DFT (PBE) run on Bi2Sb2SeTeS4, two-dimensional crystal finished: highest zone-centre vibration of the computed cell = 255.2 cm⁻¹, energy of mixing from Bi2Sb2SeTe5 and Bi2Sb2SeS5 as such sheets = -6.650 meV/atom
DFT (PBEsol) run on Ta2Nb4C3 (No. 164), Mn on the Ta site, 25% Mn-doped finished: density of states within about 0.4 eV of the Fermi level = 0.507 states/eV per atom, spin polarisation near the Fermi level = 4.40 %, net spin moment of the cell = 0.852 μB, largest spin moment on one atom = 1.050 μB
DFT (r2SCAN) run on VMoN2 (No. 164) finished: density of states within about 0.2 eV of the Fermi level = 0.476 states/eV per atom, mean Fermi velocity = 4.920 10⁵ m/s
PBE0@PBE run on In3Ga2AlP6 (No. 156), neutral antisite Ga on the In sublattice (site 3 of 3), simulation box of 36 atoms finished: calculated widest gap near the Fermi level = 2.143 eV, calculated gap between filled and empty levels = 2.143 eV
DFT (PBEsol) run on MnZnTe2 (No. 160), (11-20)-oriented surface, film 8.7 angstroms in thickness (remark: not the ground state) finished: largest spin moment on one atom = 4.286 μB
hybrid DFT (HSE06) run on rock-salt CdS (No. 225) finished: calculated band gap = 1.2 eV [experimental value: CdS (wurtzite, P63mc): band gap 2.45 eV]
HSE06@PBE run on Al2CO (No. 187), (11-20)-oriented surface, film 10.4 angstroms in thickness finished: calculated smallest direct gap = 3.396 eV
DFT (PBEsol) run on monoclinic FePO4 (No. 14) finished: lattice constant a = 5.545 Å, lattice constant b = 7.497 Å, lattice constant c = 9.321 Å, β of the conventional cell = 120.2 ° [experimental value: a = 5.48 Å (powder, diffraction, on the paper's own axes)]
DFT (PBE) run on CdSb4 (No. 14), (001)-oriented surface, film 4.5 angstroms in thickness finished: surface energy = 0.3 J/m2
DFT (LDA) run on rock-salt ZrN (No. 225) finished: volume = 12 Å³/atom [experimental value: volume 11.99 Å³/atom (diffraction)]
DFT (PBE) run on In3P2Sb (No. 119), (100)-oriented surface, film 6.5 angstroms in thickness (remark: doubtful: it includes the strain energy of another functional's geometry) finished: surface energy = 0.5 J/m2
DFT (PBEsol) run on TaMoS4, two-dimensional crystal finished: work function = 6.0 eV
DFT (PBE) run on WRu3O8 (No. 10) finished: volume = 11 Å³/atom
BLYP run on LiSc (No. 129), (100)-oriented surface, film 4.8 angstroms in thickness finished: work function = 1.9 eV
DFT (PBEsol) run on Fe4Ni (No. 87), (110)-oriented surface, film 4.4 angstroms in thickness finished: magnetic moment = 2.4 μB/atom
DFT (PBE) run on TiMo5 (No. 10) finished: density of states within about 0.2 eV of the Fermi level = 0.624 states/eV per atom
optB86b-vdW run on NiPS3, two-dimensional crystal (remark: not the ground state) finished: density of states within about 0.4 eV of the Fermi level = 0.357 states/eV per atom, spin polarisation near the Fermi level = 0.22 %, largest spin moment on one atom = 1.195 μB
DFT (PBEsol) run on rock-salt YN (No. 225), (001)-oriented surface, film 12.1 angstroms in thickness finished: ionization potential = 3.3 eV
DFT (r2SCAN) run on BiSi2NbO8 (I-4m2), (100) surface, 10.2 Å film finished: ionization potential = 6.7 eV
DFT (PBEsol) run on WCu (No. 123), (110)-oriented surface, film 14.9 angstroms in thickness (remark: doubtful: it includes the strain energy of another functional's geometry) finished: surface energy = 2.9 J/m2
optB88-vdW run on NbMoS4 (No. 8), two-dimensional crystal, 1 ML (remark: doubtful: it includes the strain energy of another functional's geometry) finished: formation energy = -1.0 eV/atom
PBEsol+D3(BJ) run on CdZnO2 (No. 31), (100)-oriented surface, film 5.1 angstroms in thickness finished: surface energy = 1.4 J/m2
DFT (r2SCAN) run on rock-salt InN, (110)-oriented surface, film 8.2 angstroms in thickness finished: calculated band gap = 0.0 eV [experimental value: bulk InN (P63mc): band gap 0.7 eV (300 K, direct)]
DFT (r2SCAN) run on Co2NiSi6 (No. 71), (100)-oriented surface, film 3.8 angstroms in thickness (remark: doubtful: it includes the strain energy of another functional's geometry) finished: surface energy = 1.8 J/m2
MACE-MPA-0 (machine-learned potential) run on RuCoSi2 (P21), (001) surface, 9.1 Å film finished: surface energy = 2.0 J/m2
PBEsol+D3 run on TlBi (No. 216), (110)-oriented surface, film 4.8 angstroms in thickness finished: calculated band gap = 0.5 eV
MACE-MPA-0+D3(BJ) (machine-learned potential) run on LiNbO2 (P63/mmc) finished: formation energy = -2.5 eV/atom
HSE06@PBE run on Zn2STe (No. 156), (11-20)-oriented surface, film 6.1 angstroms in thickness finished: calculated band gap = 3.0 eV [experimental value: bulk ZnS0.5Te0.5 (alloy): band gap 2.36 eV]
r²SCAN+rVV10 run on Ag6InSn (No. 25), Mg on the In site, sublattice concentration 1/4 finished: substitution energy = -0.7 eV
rVV10 run on Bi3Se4 (R-3m), sheet, 2 layers finished: density of states within about 0.2 eV of the Fermi level = 0.360 states/eV per atom
vdW-DF-cx run on TaPO5 (No. 129), (100)-oriented surface, film 16.2 angstroms in thickness finished: ionization potential = 7.6 eV
hybrid DFT (HSE06) run on Ge2Sb2Te5 (No. 8), (010)-oriented surface, film 12.2 angstroms in thickness finished: ionization potential = 4.8 eV